Calculations on hexagonal ordered Ta0.5Nb0.5Co3 (P-6m2) with DFT (PBE) yield a density of states within about 0.2 eV of the Fermi energy of 0.989 states/eV per atom. Calculations on tetragonal YAlO3 (yttrium orthoaluminate) (I4/mcm) with PBE0 yield a calculated band gap Eg of 6.05 eV. With revPBE, we obtain for hexagonal SnIn (P6_3/mmc) a volume per atom of 31.0 A^3/atom. With r2SCAN meta-GGA, we obtain for trigonal FeLiS2 (P-3m1) a highest spin moment of any atom of 1.075 μB. Calculations on trigonal ordered Cd0.5Zn0.5Te (P3m1) with HSE06@PBE yield a calculated band gap Eg of 1.34 eV. Calculations on β-tin nitride (P6_3/m) (ε_[0001] = +2%, uniaxial) with DFT (PBEsol) yield an average transverse strain of -0.568 %. Calculations on monoclinic InCoNb2S2 (Pm) (-1.5% (001) biaxial strain) with SevenNet-0 (machine-learned potential) yield a volume per atom of 16.4 A^3/atom. With PET-OMAD-S+D3(BJ) (machine-learned potential), we obtain for cubic OsGe (P2_13) (+1.6% (111) biaxial strain) (remark: without LO-TO splitting) an ω_max(Γ) of 317 1/cm. With DFT (PBE), we obtain for orthorhombic W2NbTaC2N2 (Pmm2) (+4.5% (001) biaxial strain) a density of states within about 0.2 eV of the Fermi energy of 0.085 states/eV per atom. Calculations on trigonal Ta4CN (P31m) (+1% (0001) biaxial strain) with SevenNet-0 (machine-learned potential) yield a total energy per atom referenced to zero strain of 2.707 meV atom⁻¹ and a mean in-plane stress σ∥ (positive = tensile) of 3.134 GPa. Calculations on a sheet of ZnSeO4 with HSE06@PBE yield a calculated band gap Eg of 3.37 eV. Calculations on pyrite-type CdS2 (ε_[111] = +2%, uniaxial) with DFT (PBEsol) yield an a-axis length of 6.301 Å, a mass per unit volume of 4.689 g/cm^3, an average distance from each atom to its closest neighbor of 2.278 Å, a shortest Cd–X distance (X in the first shell) of 2.676 Å, a longest center-to-vertex distance in the Cd coordination polyhedron of 2.693 Å and an average transverse strain of -0.648 %. Experimentally, unstrained CdS2 (Pa-3) has a = 6.303 Å (powder). With DFT (PBE), we obtain for HfSn3C4 (P-43m) a calculated band gap Eg of 1.81 eV. Calculations on tetragonal InBa2SbO6 (P4/mmm) with SevenNet-l3i5 (machine-learned potential) yield a lowest zone-center optical phonon frequency (negative if imaginary) of 79.97 1/cm. With DFT (PBE), we obtain for AuSn8Sb (C222) (+0.75% biaxial strain in the (001) plane) a density of states within about 0.2 eV of the Fermi energy of 0.494 states/eV per atom, a total energy per atom referenced to zero strain of 0.631 meV atom⁻¹ and a mean in-plane stress σ∥ (positive = tensile) of 0.458 GPa. With DFT-LDA, we obtain for hexagonal Zn3LuPAs2 (P-6m2) (ε_[0001] = -0.5%, uniaxial) (remark: doubtful) a harmonic average of the effective mass of holes over crystal directions of 0.242 m₀.